Computed values

| compound | space group | observed | functional | result |
|---|---|---|---|---|
| Lu2Si2O7 | P43212 | - | r²SCAN | 5d orbital population per Lu atom (occupied states) 1.2; DOS-weighted average of E − E_VBM over occupied Lu 5d states -2.87 eV; 4f orbital population per Lu atom (occupied states) 14; DOS-weighted average of E − E_VBM over occupied Lu 4f states -1.38 eV; 3p orbital population per Si atom (occupied states) 0.9; DOS-weighted average of E − E_VBM over occupied Si 3p states -4.02 eV |
| CePuO5 | C2/c | - | r2SCAN shifted to the HSE06 gap | index of refraction for 589 nm light polarized perpendicular to the bc-plane 2.34; index of refraction along c at a wavelength of 589 nm 2.62; index of refraction along b at a wavelength of 589 nm 2.69 |
| Ba2ErRuO6 | Fm-3m | - | r²SCAN | Bader volume averaged over Ba sites 22.2 Å3; Bader volume averaged over Er sites 11.9 Å3; Bader volume averaged over Ru sites 9.6 Å3; Bader volume averaged over O sites 12.9 Å3 |
| TaVSe₃ | C2/m | - | r²SCAN | ⟨μ_spin(V)⟩ including induced moments 1.04 μB |
| BaYAuSe₃ | Cmcm | - | r2SCAN+rVV10 | hole effective mass along [100] 0.30 m₀; hole effective mass along the c axis 1.0 m₀; m*h,b 1.4 m₀ |
| Tl₄PbSe₃ | I4/mcm | Tl4PbSe3 (tetragonal, P4/ncc): band gap 0.34 eV (single crystal, ellipsometry / UV-vis diffuse reflectance) | HSE06 | calculated band-gap energy 0.07 eV |
| CsYSe4 | P4/nbm | - | r2SCAN + spin-orbit coupling | SOC-induced valence-band spin splitting 0.00 meV; valence-band spin-splitting constant 0.00 eV Å; magnitude of the conduction-band spin splitting 0.00 meV; spin-splitting coefficient α for conduction electrons 0.00 eV Å |
| BaMgZn₂Ge₂ | P3̄m1 | - | r²SCAN | ΔEf -0.39 eV per atom |